InAl3P4 (indium aluminum phosphide) (#160) (-0.75% equibiaxial strain in (10-10)) was studied in WC, where its me* equals 0.33 m0.
Experimentally, Nb3Al (Pm-3n) has a formation enthalpy of -0.2 eV/atom (powder, 298 K, Knudsen effusion vapour pressure). Within DFT (PBEsol), Cr3Si-type Nb3Al is found to have an enthalpy of formation of -0.18 eV/atom.
Within DFT (PBE), WMoSi4 (tungsten molybdenum silicide) (#123) (+1% axial strain in the [110] direction) is found to have an electronic density of states near the Fermi level (within about 0.2 eV) of 0.084 states/eV per atom.
Cs2HgBiF6 (cesium mercury bismuth fluoride) (#225) was studied in revTPSS, where its calculated E_gap equals 0.00 eV.
Experiment gives MgO (Fm-3m) a volume of 9.44 Å³/atom (diffraction). Within PW91, MgO (F-43m) is found to have a mean atomic volume of 12.4 Å³ per atom.
Within MACE-MPA-0 (machine-learned potential), intermetallic GaTa (#65) (-1.5% axial strain in the [010] direction) is found to have a mean atomic volume of 16.8 Å³ per atom.
Ta3VO10 (tantalum vanadium oxide) (#38) was studied in DFT (r2SCAN), where its mean atomic volume equals 16.2 Å³ per atom.
Within DFT (PBE), SnSi2O6 (#21) is found to have a lattice parameter along the a axis of 5.241 Å, a b-axis lattice constant of 9.611 Å, a lattice parameter c of 5.910 Å, a ρ_calc of 3.022 g/cm^3 and a mean nearest-neighbour distance of 1.661 Å.
Pd2NiSi6 (Immm) was studied in SevenNet-l3i5 (machine-learned potential), where its GH equals 12.60 GPa and its VRH Young's modulus equals 36.71 GPa.
Within rev-vdW-DF2, ZrI4 (zirconium iodide) (#215) (-2% equibiaxial strain in (001)) is found to have a mean atomic volume of 45.2 Å³ per atom.
Sc2GaAlO6 (scandium gallium aluminum oxide) (#8) (+1.5% axial strain in the [100] direction) was studied in DFT (PBEsol) (remark: doubtful), where its harmonic average of the effective mass of holes over crystal directions equals 2.063 m0.
MnCu4Zn (P63mc) was studied in DFT (PBE), where its largest local magnetic moment (spin contribution) equals 3.810 μB.
Zr2Ru5FeB2 (P4/mbm) was studied in DFT (PBE), where its mean atomic volume equals 13.3 Å³ per atom.
BiVO4 (bismuth vanadium oxide) (#115) (under 10 GPa) was studied in DFT (PBE) (remark: doubtful), where its lattice parameter c equals 5.803 Å.
Within DFT (PBEsol), Ba2InSbO6 (#148) is found to have an enthalpy of formation of -2.25 eV/atom.
HfCoNi2Si4 (hafnium cobalt nickel silicide) (#6) was studied in DFT (PBE), where its mean atomic volume equals 13.8 Å³ per atom.
AlTaO4 (aluminum tantalum oxide) (#109) (+1.5% equibiaxial strain in (001)) was studied in DFT (PBE), where its lattice strain Δd/d0 of the (001) planes equals -0.875 %.
Within DFT (r2SCAN), Hf2Zr3N5 (hafnium zirconium nitride) (#12) (shear strain of +4.5% between the [001] and [010] directions) is found to have a calculated E_gap of 0.00 eV.
Within DFT (LDA), HfZrSi2O8 (#38) is found to have a calculated minimum direct energy gap of 2.955 eV.
Within DFT (PBE), Pb2ZrNbO6 (lead zirconium niobium oxide) (#123) (-1.5% axial strain in the [001] direction) is found to have an average transverse strain of 0.417 %.
intermetallic TiAl3 (#139) (cell parameters taken from VAl3) was studied in DFT (r2SCAN), where its lowest optical phonon frequency at Γ (imaginary shown as negative) equals 235.9 1/cm.
YBr (yttrium bromide) (#164) was studied in r2SCAN+D3(BJ), where its calculated E_gap equals 0.00 eV.
SbB5N6 (#187) was studied in DFT (LDA), where its electronic density of states near the Fermi level (within about 0.4 eV) equals 0.156 states/eV per atom.
beta1-Cu3Al (#225) was studied in DFT (PBE), where its electronic density of states near the Fermi level (within about 0.2 eV) equals 0.276 states/eV per atom, its avg. Fermi velocity vF equals 11.66 10⁵ m/s, its ħω_p (directional average) equals 9.031 eV and its (ρλ)_avg over directions equals 7.248 10⁻¹⁶ Ω m².